* Zn(NH3)CN2 in P21/c, #14: r2SCAN+rVV10 formation energy -0.27 eV/atom
* grumiplucite (Bi2HgS4): r2SCAN net magnetic moment 0.00 μB/atom
* LaZn2Al2 in I4/mmm: r2SCAN phonon-limited resistivity at 300 K along the best direction in r2SCAN 11.56 μΩ cm, ratio of the highest to the lowest resistivity by direction in r2SCAN 1.99, phonon-limited resistivity at 77 K by Ziman's formula in r2SCAN 2.15 μΩ cm, rise of the phonon-limited resistivity with temperature at 300 K in r2SCAN 0.366 % per K, Drude lifetime of the electrons at 300 K in r2SCAN 15.3 fs, plasma energy in r2SCAN 4.81 eV
* BF3Lu2O3 in R32, #155: HSE06, of the electrons alone, at long wavelengths refractive index 1.607, birefringence 0.029
* sodium hexafluorochromate(III) in Fm-3m, #225: r2SCAN+U (remark: the magnetic order is undecided) net magnetic moment 0.30 μB/atom
* uranium borocarbide in Cmcm, #63: r2SCAN largest atomic moment 1.00 μB, magnetisation 0.00 T, size of the spin polarisation at Fermi level 0.0 %
* GaPaRu2 in P4/mmm, #123: r2SCAN density 12.63 g/cm³, cohesive energy 5.79 eV/atom, states at Fermi level 1.068 per eV per atom
* Be3Cu2Fe in P4/mmm, #123: r2SCAN density 6.09 g/cm³, cohesive energy 4.07 eV/atom, states at Fermi level 0.298 per eV per atom
* niobium oxide dibromide in P-1, #2, gap: HSE06, wavelength: 589, thickness: 500: r2SCAN with independent particles and HSE06's gap, at 589 nm refractive index at 589 nm 2.61, birefringence at 589 nm 0.637
* Al2H2Sr in P-3m1, #164: r2SCAN volume 16.9 Å³/atom; vs experiment: volume 16.75 Å³/atom (diffraction)
* FeLiNi2O4 in I4/mmm, #139: r2SCAN+U net magnetic moment 0.00 μB/atom
* Ga3B5P6O24(PO4)2 in P-4: r2SCAN density 3.02 g/cm³, energy above competing phases 19 meV/atom, cohesive energy 5.68 eV/atom